First-principles data

| compound | symmetry | method | result | measured |
|---|---|---|---|---|
| scheelite-type barium molybdate | I41/a, #88 | r²SCAN+rVV10 | length of lattice vector a 5.586 Å; c 12.656 Å | a = 5.572, c = 12.8 Å (tetragonal, ball-milled 5 h at 500 rpm, 24 nm crystallites, powder XRD) |
| SnMn3 | P63/mmc, #194 | revPBE+D3 | ΔE_f 0.02 eV/atom | - |
| orthorhombic SiS2 | Ibam | r²SCAN+rVV10 | cohesion energy 4.40 eV/atom | cohesive energy 4.21 eV per atom (heats of formation) |
| zinc blende beryllium telluride | - | r²SCAN0 | length of lattice vector a 5.637 Å | a = 5.626 Å (sphalerite, 298 K) |
| rock salt silver fluoride | - | r²SCAN+D4 | Γ-point TO mode frequency 200 cm^-1 | zone-centre TO phonon 176 cm⁻¹ (low temperature) |
| tetragonal Heusler SnFeRh2 | - | r²SCAN+D3 | ΔE_f -0.40 eV/atom | - |
| β-NaFeO2-type zinc germanium nitride | - | vdW-DF2 | ΔE_f -0.09 eV/atom | - |
| PrH2 | Fm-3m | rVV10 | length of lattice vector a 5.584 Å | a = 5.518 Å (β (fluorite), 300 K) |
| V2CuS4 | Fd-3m, #227 | B3LYP | length of lattice vector a 10.078 Å | a = 9.808 Å (spinel) |
| Sn2Rh | I4/mcm, #140 | r2SCAN | cohesion energy 4.31 eV/atom | - |
| Al20Ti2La | Fd-3m, #227 | LAK | length of lattice vector a 14.682 Å | a = 14.771 Å (298 K, diffraction) |
| Pt2Si | I4/mmm | r2SCAN | length of lattice vector a 3.953 Å; c 5.950 Å | a = 3.93, c = 5.92 Å (ZrH2 type) |
| hcp osmium | - | BLYP | V/N 14.9 A^3/atom | volume 13.98 Å³/atom (diffraction) |
| rock salt rubidium hydride | Fm-3m, #225 | HSEsol | ΔE_f -0.21 eV/atom | formation enthalpy -12 kcal/mol, or -0.26 eV/atom (rock-salt, 298 K) |
| pyrite-type cobalt diselenide | - | MS2 | magnetic moment 0.33 Bohr magnetons per atom | - |
| FeGeO6H6 | P1, #1 | revTPSS | V/N 7.7 A^3/atom | - |